How well do first-principles methods describe Ni2MnAl (Fm-3m)?

Lattice constant a. Calculations give 5.765 Å with r²SCAN and 5.711 Å with GGA-PBEsol. Measurements give 5.818 Å (powder, X-ray diffraction).